Calculated properties

crystal, space group, system, method, remark, result, experiment
trigonal CrS₄Se₂W₂, P3m1, -, r²SCAN+rVV10, -, calculated smallest direct gap 0.822 eV, -
CsNaBr2, P4/nmm, -1.5% biaxial strain in the (001) plane, HSE, -, "calculated smallest direct gap 5.206 eV; energy relative to the unstrained cell 2.036 meV/atom; mean in-plane stress, positive in tension -0.496 GPa", -
monoclinic S₂Se₂TiZr, P2/m, "+1.5% biaxial strain in the (100) plane, other dimensions held", HSE06+D3, -, "calculated smallest direct gap 1.079 eV; energy relative to the unstrained cell 4.219 meV/atom; mean in-plane stress, positive in tension 2.192 GPa", -
HfZrSi4C6, Cm, -1% biaxial strain in the (001) plane, HSE, -, "calculated smallest direct gap 1.217 eV; hole mass (harmonic mean over directions) 0.884 m_e; energy relative to the unstrained cell 2.081 meV/atom; mean in-plane stress, positive in tension -2.626 GPa", -
tetradymite Bi₂STe₂, -, -, GW (G0W0 from r²SCAN), -, calculated smallest direct gap 0.726 eV, "band gap = 0.22 eV (polycrystal, from the Seebeck coefficient against temperature)"
orthorhombic Ge₂Si, C222₁, -, B1WC, -, calculated smallest direct gap 1.422 eV, -
orthorhombic magnesium indium oxide, Cmce, -, DD-RSH-CAM, -, calculated smallest direct gap 3.060 eV, -
tetragonal carbon disulfide, P4₂/mnm, -, HSE, -, calculated smallest direct gap 3.777 eV, -
SrO, P63/mmc, "+2% biaxial strain in the (11-20) plane, other dimensions held", SCAN, -, calculated smallest direct gap 3.406 eV, "unstrained SrO (NaCl structure, Fm-3m): smallest direct gap = 5.79 eV (2 K, at X)"
SnPb3O6, R3, -, DFT-LDA, -, calculated smallest direct gap 2.090 eV, -
tetragonal O₆PtSiSr₂, I4/m, on the lattice of Sr2TiPtO6, HSE, -, calculated smallest direct gap 1.447 eV, -
cubic BeCd₃S₄, P4̄3m, -, evGW0@r²SCAN, -, calculated smallest direct gap 3.014 eV, -
C4H7I2NTe2, Cc, +1.2% uniaxial strain along [001], HSE, -, "calculated smallest direct gap 2.802 eV; hole mass (harmonic mean over directions) 3.441 m_e; energy relative to the unstrained cell 0.059 meV/atom; uniaxial stress, positive in tension 0.046 GPa", -
GeH4, C2/c, -, evGW@r²SCAN, -, calculated smallest direct gap 4.041 eV; median energy of the optical transitions 7.872 eV, -
tetragonal Cd₂MgN₄W, I4̄2m, -, HSE, -, calculated smallest direct gap 3.278 eV, -
orthorhombic Ag₂Cs₂HfSe₄, C222, -, HSE, -, calculated smallest direct gap 3.265 eV, -
CaC2, I4/mmm, -1.2% biaxial strain in the (110) plane, PBE0, -, calculated smallest direct gap 4.275 eV, -
tetragonal HfO₆Pb₂Zr, P4mm, -, GGA-PBEsol, -, calculated smallest direct gap 2.577 eV, -
rhombohedral lithium gallate, R3̄m, -, TASK, -, calculated smallest direct gap 5.241 eV, "LiGaO2 (Pna21): band gap = 5.6 eV (powder, optical band gap)"
tetragonal CuN₂P, I4̄2d, -2.4% uniaxial strain along [001], DD-PBE0, -, calculated smallest direct gap 3.552 eV; median energy of the optical transitions 9.880 eV, -
C18H18Cl2N2O2, P-1, -, HSE06+D3(BJ), -, calculated smallest direct gap 3.896 eV, -
orthorhombic strontium indate, Ama2, -0.75% biaxial strain in the (001) plane, HSEsol, -, calculated smallest direct gap 2.675 eV, "SrIn2O4 (Pnma): optical gap = 3.8 eV (from a Tauc plot, at an unstated temperature, by diffuse reflectance, on a powder)"
trigonal Mg₄O₈SiSn, P3m1, -, DD-r²SCANH, -, calculated smallest direct gap 6.559 eV; median energy of the optical transitions 14.64 eV, -
rock-salt lanthanum phosphide, Fm3̄m, -, r²SCAN, doubtful: the gap is so narrow that the bands may be crossed or inverted, calculated smallest direct gap 0.352 eV, -